First-principles data

Formula & Symmetry & Case & experiment & Method & Remark & Result \\
\hline
TaMoCo6 & P4/mmm & - & - & PBEsol & - & DOS near E_F (about ±0.4 eV) 0.931 states/eV per atom \\
trigonal PtSeTe & P3m1 & 2D form, 1 layer thick & - & PBE+D3(BJ) & - & calculated bandgap energy 1.0 eV \\
tetragonal BAlSb2 & P-4m2 & - & - & PBEsol & - & calculated occupied-unoccupied gap 0.000 eV \\
CuCoAl2 & P4/mmm & (110) surface, 8.0 Å film & - & RPBE & doubtful: it includes the strain energy of another functional's geometry & specific surface energy 1.3 J/m^2 \\
InSe & - & 2D form & - & HSE06 & - & calculated bandgap energy 2.3 eV \\
rhombohedral In2Al3As4Sb (11-20) surface & R3m & slab thickness = 8.4 Å & - & PBEsol & - & ionisation energy 5.1 eV \\
TaNbN2 & P-6m2 & C substituting for N, 1 in 24 & - & r2SCAN & - & unit-cell parameter a 2.965 Å; lattice constant c 5.589 Å; mean dopant-site bond length (CN = 6) 2.199 Å; relative change in mean atomic volume 0.145 % \\
monoclinic LaYTa2O8 & P2 & Cl on the O site (ClO) (site 1 of 4), x_Cl = 12.5% & - & MS2 & - & calculated widest gap in the density of states around E_F 3.968 eV; calculated occupied-unoccupied gap 0.220 eV \\
InGa3Se4 & P21/m & - & - & PBE+D3(BJ) & without LO-TO splitting & maximum zone-center phonon frequency (no LO-TO splitting) 290 cm-1 \\
monoclinic Sb4Se3S3 & P2/m & 2D form, 2-layer slab & Sb4Se3S3 (alloy, Pnma): band gap = 1.33 eV (nanostructure, optical absorption) & LDA (VWN) & - & calculated bandgap energy 0.3 eV \\
orthorhombic VNbO4 (1 0 0) surface & Imm2 & slab thickness = 6.0 Å & - & optB88-vdW & - & electron work function 4.3 eV \\
Ti2TaWN2 & P4mm & (110) surface, 8.6 Å film & - & PBEsol & - & average nearest-neighbor distance 2.055 Å; film thickness measured between the outermost atomic centers 6.890 Å; minimum interatomic distance 1.951 Å \\